First-principles data

Crystal  Space group  Case  Theory  Remark  Result  expt.
Mg2Si  Fm-3m  -  BEEF-vdW  -  calculated widest band gap in the vicinity of the Fermi level 0.366 eV; calculated energy separation between the highest filled and lowest empty states 0.366 eV  band gap 0.78 eV (antifluorite)
Li2SrSiO4  I-42m, tetragonal  neutral missing Si atom, 32-atom host supercell  HSE06  -  calculated widest band gap in the vicinity of the Fermi level 3.079 eV; calculated energy separation between the highest filled and lowest empty states 2.205 eV; total magnetization of the cell 4 μB; maximum local spin moment 0.741 μB  -
chalcopyrite ZnSnAs2  I-42d  Re substituting for Sn, 1 in 8  HSE06  -  calculated widest band gap in the vicinity of the Fermi level 0.357 eV; calculated energy separation between the highest filled and lowest empty states 0.357 eV; total magnetization of the cell 1 μB; maximum local spin moment 0.633 μB  undoped ZnSnAs2 (I-42d): band gap 0.7 eV (polycrystal, thermal gap from Arrhenius slope of high-temperature conductivity)
ZnS  P3m1, trigonal  Se on the Zn site (site 1 of 8), 1 out of 24  GGA-PBEsol  -  calculated widest band gap in the vicinity of the Fermi level 1.264 eV; calculated energy separation between the highest filled and lowest empty states 1.264 eV  undoped ZnS (sphalerite, F-43m): band gap 3.6 eV (at Γ)
Li2CdSiO4  Pmn2_1, orthorhombic  B on the Si site, 1 out of 4  SOGGA  -  calculated widest band gap in the vicinity of the Fermi level 2.537 eV; calculated energy separation between the highest filled and lowest empty states 0.000 eV  -
willemite-II Si3N4  I-43d  O substituting for N, 1 in 16  r²SCAN  -  calculated widest band gap in the vicinity of the Fermi level 4.389 eV; calculated energy separation between the highest filled and lowest empty states 0.000 eV  undoped Si3N4 (amorphous): band gap 5.0 eV (approximate value)
CsC2O2  C2/m, monoclinic  -  HISS  -  calculated widest band gap in the vicinity of the Fermi level 4.745 eV; calculated energy separation between the highest filled and lowest empty states 4.745 eV  -
YAgSeTe  Cmm2  -  HSE06  -  calculated widest band gap in the vicinity of the Fermi level 1.381 eV; calculated energy separation between the highest filled and lowest empty states 1.381 eV  -
calcite CaCO3  R-3c, rhombohedral  Si on the C site, 1 out of 8  HSE06  -  calculated widest band gap in the vicinity of the Fermi level 6.288 eV; calculated energy separation between the highest filled and lowest empty states 6.288 eV  -
Ba2ScBiO6  Fm-3m, cubic  -  r2SCAN+D3(BJ)-ATM+SOC  -  calculated widest band gap in the vicinity of the Fermi level 2.592 eV; calculated energy separation between the highest filled and lowest empty states 2.592 eV  -
NaLiTe  P-62m, hexagonal  As on the Te site (next to 6 Li and 3 Na), 1 out of 9  HSE06  -  calculated widest band gap in the vicinity of the Fermi level 2.230 eV; total magnetization of the cell 1 μB; maximum local spin moment 0.281 μB  -
In4Al3P7  R3m  neutral Al vacancy (site 2 of 3), 42-atom cell  HSE06  doubtful: a label or description may not fit the structure that was computed  calculated widest band gap in the vicinity of the Fermi level 0.711 eV; calculated energy separation between the highest filled and lowest empty states 0.000 eV; total magnetization of the cell 0.500 μB; maximum local spin moment 0.075 μB  -